Simulation summary

Task: estimate the PET-OMat-S (machine-learned potential) result for Ni substituting for Co in Fe2Co [I4/mmm] (1 in 9).
Answer: energy of substitution 0.26 eV

Q: What does HISS give for the hexagonal LiBaP (11-20) surface [No. 187] (8.7 Å thin film)?
A: The EA is 1.72 eV.

Task: estimate the MACE-MPA-0 (machine-learned potential) result for Sc2Mn2SiGe [Pmn21] (remark: not the ground state).
Answer: cell volume per atom 16.3 A^3/atom

Q: What does DFT-r2SCAN give for a neutral Sb monovacancy in tetragonal Ca4Sb2S [No. 122] (28-atom simulation cell)?
A: The avg. 1NN radial relaxation around the defect (+ outward, − inward) is -0.015 Å and the largest displacement of a host atom is 0.496 Å.

Task: estimate the DFT-PBEsol result for Ti replacing Ta in orthorhombic Ta2Ru5As [No. 55] (substitution level 1/8).
Answer: energy of substitution -0.30 eV

Q: What does DFT-r2SCAN give for a neutral Sb vacancy (site 4 of 5) in In7P2Sb5 [P1] (28-atom cell, from the pure elements)?
A: The formation enthalpy is 2.43 eV.

Task: estimate the DFT-r2SCAN result for Sn substituting for Ga in CaAg2Ga2 [I4/mmm] (1 in 18).
Answer: energy of substitution 0.08 eV

Task: estimate the DFT (LDA) result for cubic Cu6BiPS8 [No. 216] (remark: doubtful: it includes the strain energy of another functional's geometry).
Answer: formation energy from the elements -0.24 eV per atom

Q: What does DFT-r2SCAN give for the monoclinic MoNiB2 (010) surface [No. 11] (4.5 Å thin film)?
A: The work function φ is 4.92 eV.

Task: estimate the DFT-HSE06 result for Nb replacing Sc (12-fold site) in trigonal Sc6Sn2Si [No. 157] (substitution level 1/18).
Answer: DOS within ~0.4 eV of EF 0.790 states/eV per atom

Q: What does DFT-PBEsol give for the monoclinic MgZn2 (001) surface [No. 15] (12.1 Å thin film)?
A: The work function φ is 3.77 eV.

Task: estimate the DFT (LDA) result for a neutral Si monovacancy (site 5 of 5) in orthorhombic Si5C [No. 36] (carbon-rich, 60 atoms/cell) (remark: doubtful: it includes the strain energy of another functional's geometry).
Answer: formation enthalpy 1.79 eV

Q: What does MACE-MPA-0+D3(BJ) (machine-learned potential) give for La2NiTiO6 [P21/c]?
A: The bulk modulus is 174 GPa.

Task: estimate the DFT-PBEsol result for tetragonal MnGa3 [No. 136].
Answer: DOS within ~0.4 eV of EF 0.378 states/eV per atom, spin polarization near EF 21.09 %, G_Hill 67.43 GPa, E_Hill 168.2 GPa, single-crystal elastic constant C11 190.1 GPa and single-crystal elastic constant C12 73.14 GPa

Task: estimate the PET-OMAD-S (machine-learned potential) result for monoclinic Ag3PdZn2Si4 [No. 5].
Answer: bulk modulus 101 GPa

Task: estimate the WC result for the tetragonal Lu2MoO6 (101) surface [No. 121] (11.6 Å thin film).
Answer: IP 6.37 eV

Q: What does DFT-r2SCAN give for the neutral La self-interstitial in orthorhombic La4PdAg3 [No. 25] (32-atom simulation cell)?
A: The DOS within ~0.4 eV of EF is 0.923 states/eV per atom.

Task: estimate the PET-MAD-S 1.6 (machine-learned potential) result for orthorhombic Cs3RbTl2Cl10 [No. 25].
Answer: cell volume per atom 35.9 A^3/atom

Task: estimate the r2SCAN+SOC result for neutral antisite La on the Rh sublattice (site 2 of 2) in trigonal LaRh2P2 [No. 154] (30-atom simulation cell).
Answer: DOS within ~0.4 eV of EF 0.490 states/eV per atom

Task: estimate the LC-ωPBE result for cubic zinc peroxide [No. 205].
Answer: theoretical largest energy gap near the Fermi level 10.33 eV and theoretical highest occupied to lowest unoccupied eigenvalue gap 10.33 eV
Experimentally, ZnO2 (Pa-3) has a band gap of 4.5 eV (nanostructure, optical measurement).

Task: estimate the DFT-r2SCAN result for a neutral Se monovacancy (next to 1 Sn and 2 Ta) in a sheet of TaSn2Se6 (27-atom simulation cell).
Answer: thickness excluding van der Waals radii 3.579 Å, avg. 1NN radial relaxation around the defect (+ outward, − inward) 0.408 Å and largest displacement of a host atom 0.601 Å

Q: What does DFT-r2SCAN give for Ca2Pd2Cu [Fdd2]?
A: The cell parameter a is 9.700 Å, the b lattice parameter is 15.38 Å, the cell length c is 5.538 Å, the crystallographic density Dx is 5.732 g/cm^3, the mean NN distance is 2.714 Å and the smallest interatomic separation is 2.526 Å.

Q: What does r2SCAN+SOC give for ZrNiAl-type ScRuSi?
A: The DOS within ~0.2 eV of EF is 0.233 states/eV per atom.

Task: estimate the PET-OMat-S (machine-learned potential) result for the cubic CaPtGe (001) surface [No. 198] (6.4 Å thin film).
Answer: E_surf 0.88 J m-2

Q: What does DFT-r2SCAN give for neutral antisite Ga on the As sublattice (site 1 of 2) in monoclinic Ga7P2As2Sb3 [No. 8] (42-atom simulation cell, with respect to the elemental phases) (remark: doubtful)?
A: The formation enthalpy is 1.86 eV.

Q: What does r2SCAN+rVV10 give for the monoclinic Pb2RuBiO6 (001) surface [No. 14] (12.5 Å thin film) (remark: not the ground state)?
A: The largest local magnetic moment (spin contribution) is 1.645 Bohr magnetons.

Q: What does MVS give for a sheet of TeSe2 [C2/m] (4 layers)?
A: The IP is 5.09 eV.

Q: What does SG4 give for Ca replacing Sr in cubic ordered Ba0.5Sr0.5Al2 [No. 216] (substitution level 1/4)?
A: The DOS within ~0.4 eV of EF is 0.512 states/eV per atom.

Q: What does r2SCAN+SOC give for a neutral Ti monovacancy (site 1 of 3) in monoclinic Zr3Ta2Ti3Si8 [No. 6] (32-atom simulation cell)?
A: The DOS within ~0.4 eV of EF is 0.397 states/eV per atom.

Task: estimate the SevenNet-l3i5+D3(BJ) (machine-learned potential) result for tetragonal BeSiSb2 [No. 122].
Answer: cell volume per atom 23.8 A^3/atom

Q: What does DFT-PBEsol give for Al substituting for Ga in Heusler Co2MnGa [Fm-3m] (1 in 8)?
A: The cell parameter a is 5.632 Å, the mean distance between the dopant and its 8 nearest neighbours is 2.433 Å and the change in cell volume per atom is -0.047 %.

Task: estimate the N12 result for Cd substituting for Zn (site 2 of 3) in ScHf2Zn9 [C2/m] (1 in 27).
Answer: DOS within ~0.4 eV of EF 0.647 states/eV per atom